Calculations on CsCl-type CdSc with r2SCAN yield an elastic constant C44 of 63.43 GPa, a Drude plasma energy (mean over directions) of 4.390 eV, a resistivity times mean free path, ρλ (mean over directions) of 11.85 10⁻¹⁶ Ω m², a Poisson's ratio (Hill average) of 0.283, a longitudinal speed of sound in a polycrystal of 4.537 km/s and a transverse speed of sound in a polycrystal of 2.496 km/s.
With SevenNet-0 (machine-learned potential), we obtain for RuAgPt2 (P3m1) an elastic constant C44 of 17.20 GPa, a Poisson's ratio (Hill average) of 0.415, a longitudinal speed of sound in a polycrystal of 4.003 km/s, a transverse speed of sound in a polycrystal of 1.523 km/s and an elastic Debye temperature of 205.3 K.
With MACE-MPA-0 (machine-learned potential), we obtain for trigonal WVCN (P3m1) an elastic constant C44 of 104.5 GPa, a Poisson's ratio (Hill average) of 0.325, a longitudinal speed of sound in a polycrystal of 6.824 km/s, a transverse speed of sound in a polycrystal of 3.477 km/s and an elastic Debye temperature of 545.6 K.
With PET-OMAD-S (machine-learned potential), we obtain for rhombohedral CdPb3Te4 (R-3m) an elastic constant C44 of 25.37 GPa, a Poisson's ratio (Hill average) of 0.330, a longitudinal speed of sound in a polycrystal of 2.809 km/s, a transverse speed of sound in a polycrystal of 1.414 km/s and an elastic Debye temperature of 149.2 K.
Calculations on trigonal CdBeSSe (P3m1) with MACE-MPA-0 (machine-learned potential) yield an elastic constant C44 of 24.53 GPa, a Poisson's ratio (Hill average) of 0.325, a longitudinal speed of sound in a polycrystal of 4.431 km/s, a transverse speed of sound in a polycrystal of 2.255 km/s and an elastic Debye temperature of 270.7 K.
Calculations on CsCl-type CuY with r2SCAN yield an elastic constant C44 of 37.19 GPa, a Drude plasma energy (mean over directions) of 5.356 eV, a resistivity times mean free path, ρλ (mean over directions) of 11.28 10⁻¹⁶ Ω m², a Poisson's ratio (Hill average) of 0.286, a longitudinal speed of sound in a polycrystal of 4.521 km/s and a transverse speed of sound in a polycrystal of 2.474 km/s. When CuY (Pm-3m) is measured, the C44 is 32.3 GPa (300 K, experiment quoted from Morris et al. 2004) and the Poisson's ratio is 0.3 (from measured elastic constants).
Calculations on rock-salt BiSc with PBEsol yield an elastic constant C44 of 21.39 GPa, a Poisson's ratio (Hill average) of 0.279, a longitudinal speed of sound in a polycrystal of 3.702 km/s, a transverse speed of sound in a polycrystal of 2.050 km/s and an elastic Debye temperature of 228.9 K.
Calculations on trigonal AlB2N2P (P3m1) with PET-OMat-S (machine-learned potential) yield an elastic constant C44 of 24.08 GPa, a Poisson's ratio (Hill average) of 0.348, a longitudinal speed of sound in a polycrystal of 9.547 km/s, a transverse speed of sound in a polycrystal of 4.606 km/s and an elastic Debye temperature of 725.1 K.
With PET-MAD-S 1.6 (machine-learned potential), we obtain for trigonal Mo2Ta (P-3m1) an elastic constant C44 of 87.48 GPa, a Poisson's ratio (Hill average) of 0.297, a longitudinal speed of sound in a polycrystal of 4.788 km/s, a transverse speed of sound in a polycrystal of 2.572 km/s and an elastic Debye temperature of 336.4 K.
With EAM (force field), we obtain for tetragonal TaW3 (P42/mmc) an elastic constant C44 of 88.45 GPa, a Poisson's ratio (Hill average) of 0.300, a longitudinal speed of sound in a polycrystal of 4.667 km/s, a transverse speed of sound in a polycrystal of 2.492 km/s and an elastic Debye temperature of 321.9 K.
With PBEsol, we obtain for B1 TaC (at 5 GPa) an elastic constant C44 of 186.7 GPa, a Poisson's ratio (Hill average) of 0.232, a longitudinal speed of sound in a polycrystal of 6.801 km/s, a transverse speed of sound in a polycrystal of 4.016 km/s and an elastic Debye temperature of 599.5 K. As measured, TaC (B1, Fm-3m) at ambient pressure has a C44 of 190 GPa (single crystal, neutron data). As measured, TaC (face centered cubic, Fm-3m) at ambient pressure has a Poisson's ratio of 0.24. As measured, TaC (rock salt, Fm-3m) at ambient pressure has a Debye temperature of 590 K (powder, calorimetric, specific heat).
With PET-OMAD-S (machine-learned potential), we obtain for GaBP2 (P-4m2) an elastic constant C44 of 76.47 GPa, a Poisson's ratio (Hill average) of 0.252, a Vickers hardness (empirical estimate) of 10.25 GPa, a longitudinal speed of sound in a polycrystal of 7.311 km/s, a transverse speed of sound in a polycrystal of 4.208 km/s and an elastic Debye temperature of 558.9 K.
Calculations on trigonal SnPb2S2Se (P-3m1) with rev-vdW-DF2 yield an elastic constant C44 of 43.68 GPa, a Poisson's ratio (Hill average) of 0.257, a longitudinal speed of sound in a polycrystal of 3.647 km/s, a transverse speed of sound in a polycrystal of 2.085 km/s and an elastic Debye temperature of 227.9 K.
With PET-OMAD-S (machine-learned potential), we obtain for hexagonal Cu5Ca (P6/mmm) an elastic constant C44 of 47.62 GPa, a Poisson's ratio (Hill average) of 0.304, a longitudinal speed of sound in a polycrystal of 4.799 km/s, a transverse speed of sound in a polycrystal of 2.548 km/s and an elastic Debye temperature of 347.8 K.
With LDA, we obtain for rhombohedral ZnHgSeTe (R3m) an elastic constant C44 of 17.20 GPa, a Poisson's ratio (Hill average) of 0.349, a longitudinal speed of sound in a polycrystal of 3.286 km/s, a transverse speed of sound in a polycrystal of 1.583 km/s and an elastic Debye temperature of 176.1 K.
Calculations on trigonal Ru2Nb4CN (P-3m1) with PET-MAD-S 1.6 (machine-learned potential) yield an elastic constant C44 of 25.22 GPa, a Poisson's ratio (Hill average) of 0.377, a longitudinal speed of sound in a polycrystal of 5.884 km/s, a transverse speed of sound in a polycrystal of 2.611 km/s and an elastic Debye temperature of 366.1 K.